HfS9Sn2Sr3 (space group Cmmm, orthorhombic) / PBE (remark: doubtful) / density of electronic states g(E) within roughly 0.4 eV on either side of the Fermi level 0.231 states/eV per atom
argutite (germanium dioxide) / PBE / calculated band-gap energy 1.6 eV [measured: band gap 4.68 eV (rutile, 10 K, optical absorption)]
HfO6SiZn2 (space group R3, rhombohedral) / r²SCAN (remark: doubtful: it includes the strain energy of another functional's geometry) / formation energy per atom -2.6 eV/atom
Al2Ga2InN5 (space group R3m, rhombohedral), -0.8% biaxial strain in the (11-20) plane / r²SCAN / CBM effective mass 0.22 m_e
BiN2V6 (space group P312, trigonal) / LDA / formation energy per atom -0.3 eV/atom
Co3CsF10 (space group Pma2, orthorhombic) / r²SCAN / maximum atom-resolved spin moment 3.170 Bohr magnetons
AsKMg (space group P4/nmm, tetragonal) / r²SCAN / volume per atom 27 Å^3/atom
β-germanium nitride, +1.5% biaxial strain in the (0001) plane, other dimensions held / PBEsol / mean nearest-neighbour distance 1.862 Å / d_min(N–first shell) 1.861 Å / d_max from N to its first coordination shell 1.879 Å
ordered Ga0.75Al0.25N (space group Cm, monoclinic), Cm order with 29% unlike pairs / r2SCAN+D3(BJ) (remark: doubtful: it includes the strain energy of another functional's geometry) / formation energy per atom -0.9 eV/atom
NbWS4 (space group Cm), -1% biaxial strain in the (100) plane / PBE+D3(BJ) / volume per atom 17 Å^3/atom
defect chalcopyrite zinc indium selenide, +2.25% biaxial strain in the (001) plane, other dimensions held / PBEsol / strain-induced change in total energy 5.981 meV per atom / mean in-plane stress σ∥ (positive = tensile) 1.520 GPa
TaNbCo4 (space group F-43m) / MACE-MPA-0 (machine-learned potential) / volume per atom 13 Å^3/atom
CaMoO6Ti (space group P312, trigonal) / r²SCAN / a-axis length 5.124 Å / c 5.000 Å / crystallographic density Dx 4.089 g cm⁻³ / mean nearest-neighbour distance 1.973 Å / d_min(Mo–first shell) 1.916 Å / d_max from Mo to its first coordination shell 1.916 Å
PbZnSSe (space group P4/mmm), at 6 GPa / PBE / volume per atom 22 Å^3/atom
O5PdSe2 (space group C2/c, monoclinic) / rev-vdW-DF2 / a-axis length 12.12 Å / unit-cell edge length b 5.657 Å / c 7.085 Å / crystallographic density Dx 4.940 g cm⁻³ / mean nearest-neighbour distance 1.773 Å / interaxial angle β in the conventional cell 107.6 ° [measured: a = 12.198, b = 5.55, c = 7.2 Å (193 K, X-ray diffraction, on the paper's own axes)]
Al4N3P (space group P-43m, cubic) / PET-OMAD-S (machine-learned potential) / G_Hill 71.84 GPa / E_VRH 187.1 GPa / elastic constant C11 216.7 GPa / elastic constant C12 128.1 GPa / elastic constant C44 99.37 GPa / Voigt-Reuss-Hill Poisson ratio ν_VRH 0.302
AsGaInN (space group P3m1, trigonal) / optB88-vdW / compression modulus 66 GPa
LiO8 (space group C2/m, monoclinic), +1% biaxial strain in the (001) plane / rev-vdW-DF2 / density of electronic states g(E) within roughly 0.2 eV on either side of the Fermi level 0.382 states/eV per atom / strain-induced change in total energy 0.697 meV per atom / mean in-plane stress σ∥ (positive = tensile) 0.979 GPa
AlS3Y (space group R-3c, rhombohedral) / PBE / formation energy per atom -1.4 eV/atom
CdPbSSe (space group Pmm2, orthorhombic) / PBE / volume per atom 27 Å^3/atom
Ag6CrGeS8 (space group Pm, monoclinic), -1% biaxial strain in the (010) plane / PBEsol / a-axis length 6.487 Å / unit-cell edge length b 7.781 Å / c 6.654 Å / crystallographic density Dx 5.084 g cm⁻³ / mean nearest-neighbour distance 2.272 Å / d_min(S–first shell) 2.083 Å
C5Co3Zr3 (space group P63/mmc, hexagonal) / PBE / formation energy per atom -0.4 eV/atom
ordered Sb2S1.5Se1.5, freestanding sheet, +2% biaxial strain in its plane / LDA (remark: doubtful) / electron affinity χ 4.9 eV
ordered Sn0.5Ge0.5Se2, freestanding sheet / LDA / calculated minimum direct energy gap 0.309 eV
wurtzite cadmium telluride / PBE / volume per atom 36 Å^3/atom [measured: CdTe (F-43m): volume 34.01 Å³/atom (diffraction)]
RuTeTi (space group F-43m, cubic), +1.5% biaxial strain in the (111) plane / PBE / orientationally averaged effective hole mass (harmonic average) 0.561 m_e / strain-induced change in total energy 5.578 meV per atom / mean in-plane stress σ∥ (positive = tensile) 3.069 GPa
GeSiC2 (space group P3m1), -1% biaxial strain in the (0001) plane / PBEsol / softest optical mode frequency at q = 0 (negative if unstable) 132.2 cm-1 / mean high-frequency relative permittivity 7.506
ordered Al0.25Ga0.75P (space group P-43m, cubic), +3% biaxial strain in the (001) plane / PBEsol / strain-induced change in total energy 14.33 meV per atom / mean in-plane stress σ∥ (positive = tensile) 3.737 GPa
InNbO8TaY (space group P2, monoclinic) / MACE-MPA-0 (machine-learned potential) / formation energy per atom -2.9 eV/atom
BiKO2 (space group R-3m, rhombohedral), at 2.5 GPa / r2SCAN+D3(BJ) (remark: doubtful) / orientationally averaged effective hole mass (harmonic average) 2.037 m_e
Ni7Au (space group P4/mmm), -1.5% biaxial strain in the (001) plane / PBE / net spin moment 0.5 Bohr magnetons per atom
BaSrHf2O6 (space group P4/mmm) / PBEsol (remark: doubtful) / orientationally averaged effective hole mass (harmonic average) 1.186 m_e